Simulation summary

Task: estimate the HSE06@PBE result for BeS$_2$SeZn$_2$ [P3m1] (+3% (0001) biaxial strain, out-of-plane dimension fixed).
Answer: calculated energy band gap 3.0 eV

Q: What does HSE06@PBE give for SSeZn$_2$ [P3m1] (-1% (0001) biaxial strain)?
A: The calculated energy band gap is 2.6 eV.

Task: estimate the DFT (PBE) result for PdRh$_3$ [Pm$\bar{3}$m].
Answer: calculated energy band gap 0.0 eV

Task: estimate the r2SCAN meta-GGA result for wurtzite CSi (under uniaxial strain of +1.2% in the [0001] direction).
Answer: calculated energy band gap 2.6 eV
In experiments on unstrained CSi (2H, P63mc), the band gap is 3.2 eV.

Task: estimate the DFT (PBEsol) result for CoO$_2$Pt delafossite (+4.5% (0001) biaxial strain, out-of-plane dimension fixed).
Answer: calculated energy band gap 0.0 eV
Measurements on unstrained CoO2Pt (delafossite 3R, R-3m) find a band gap of 0 eV (metallic, no gap).

Task: estimate the GW (G0W0 from PBE) result for SiSn [P-6m2].
Answer: calculated energy band gap 0.5 eV

Q: What does DFT (PBEsol) give for BaAgSb [P63/mmc]?
A: The calculated energy band gap is 0.0 eV.

Task: estimate the DFT (PBE) result for AuGeLa [P6$_3$mc] (+1.5% (0001) biaxial strain).
Answer: calculated energy band gap 0.0 eV

Task: estimate the DFT (PBEsol) result for In2AlP2As [I-4m2] (on the lattice of In2GaP2As).
Answer: calculated energy band gap 0.8 eV

Task: estimate the WC result for KYS2 [R-3m].
Answer: calculated energy band gap 2.2 eV
Experiment gives KYS2 (R-3m) a band gap of 4.01 eV (doped, band edge in photoluminescence excitation).

Q: What does WC give for MgSe$_2$Zn [R$\bar{3}$m]?
A: The calculated energy band gap is 0.3 eV.

Task: estimate the GW (G0W0 from PBEsol) result for cuprite Cu$_2$O (under uniaxial strain of +0.5% in the [001] direction).
Answer: calculated energy band gap 1.3 eV
Experiment gives unstrained Cu2O (Pn-3m) a band gap of 2.1 eV (298 K).

Q: What does DFT (PBEsol) give for Cl$_7$FSr$_4$ [P$\bar{4}$3m]?
A: The calculated energy band gap is 4.9 eV.

Task: estimate the HSE06@PBE result for KInSe2 [I4/mcm] (on the lattice of TlInSe2).
Answer: calculated energy band gap 2.7 eV
Measurements on KInSe2 (C2/c) find an optical gap of 2.71 eV (at an unstated temperature, from a Tauc plot of absorption, on a film).

Task: estimate the PW91 result for InN (+1.2% (0001) biaxial strain) (remark: doubtful: the gap is so narrow that the bands may be crossed or inverted).
Answer: calculated energy band gap 0.0 eV
In experiments on unstrained InN (P63mc), the band gap is 0.7 eV (photoluminescence).

Task: estimate the HSE06 hybrid DFT result for rock-salt HLi (at 10 GPa).
Answer: calculated energy band gap 3.9 eV

Task: estimate the DFT (PBE) result for GeHf$_2$ [I4/mcm] (at 6 GPa).
Answer: calculated energy band gap 0.0 eV
In experiments on GeHf2 (I4/mcm) at ambient pressure, the band gap is 0 eV (metallic, no gap).

Task: estimate the r2SCAN meta-GGA result for trigonal Ti₂MoCN₂ [P3m1, trigonal].
Answer: calculated energy band gap 0.0 eV

Q: What does DFT-LDA give for ScY2AlN4 [Cmmm]?
A: The calculated energy band gap is 0.2 eV.

Q: What does GLLB-SC give for akimotoite (MgO$_3$Si) [R$\bar{3}$] (at 12 GPa)?
A: The calculated energy band gap is 10.5 eV.
Measurements on MgO3Si (enstatite, Pbca) at ambient pressure find a band gap of 8.8 eV (300 K, normal-incidence specular reflectance).

Task: estimate the GW (G0W0 from LDA) result for ILi [Fm$\bar{3}$m].
Answer: calculated energy band gap 6.2 eV
Measurements on it find a band gap of 6.1 eV (rock salt, mostly low-temperature values).

Q: What does HSEsol give for marcasite-type P$_2$Ru [Pnnm]?
A: The calculated energy band gap is 1.1 eV.
Experimentally, it has an optical gap of 0.8 eV (300 K, direct).

Q: What does r2SCAN meta-GGA give for CaF$_6$Si [Fm$\bar{3}$m]?
A: The calculated energy band gap is 8.3 eV.

Q: What does r2SCAN meta-GGA give for NSiTi [I$\bar{4}$m2]?
A: The calculated energy band gap is 0.0 eV.

Q: What does DFT-LDA give for GaIn$_2$N$_3$ [I4/mmm] (same cell size and shape as Sc$_2$GaN$_3$)?
A: The calculated energy band gap is 0.7 eV.

Task: estimate the HSE06@PBE result for GaInN$_2$ [P3m1].
Answer: calculated energy band gap 1.4 eV
Measurements on In0.5Ga0.5N (alloy, wurtzite, P63mc) find a band gap of 1.75 eV (film, 295 K, optical absorption).

Q: What does DFT-LDA give for NbZr3N4 [P-6m2]?
A: The calculated energy band gap is 0.0 eV.

Task: estimate the DFT (PBEsol) result for Ba$_2$LaO$_6$Ta [R$\bar{3}$].
Answer: calculated energy band gap 3.7 eV

Task: estimate the PW91 result for Al$_2$GaN$_3$ [P3m1].
Answer: calculated energy band gap 3.0 eV
Experiment gives Al2GaN3 (alloy, P63mc) a band gap of 4.87 eV (film, optical transmittance and reflectance).

Q: What does GW (G0W0 from PBE) give for wurtzite BP [P63mc]?
A: The calculated energy band gap is 1.7 eV.
Experimentally, BP (zinc blende, F-43m) has a band gap of 2.0 eV.

Q: What does GW (G0W0 from PBE) give for zinc-blende CdSe [F-43m] (at 1 GPa)?
A: The calculated energy band gap is 1.3 eV.
When CdSe (sphalerite, F-43m) at ambient pressure is measured, the band gap is 1.7 eV (300 K, direct).

Q: What does DFT-LDA give for Au (at 3 GPa)?
A: The calculated energy band gap is 0.0 eV.
Experimentally, Au (Fm-3m) at ambient pressure has a band gap of 0 eV (a metal, no gap).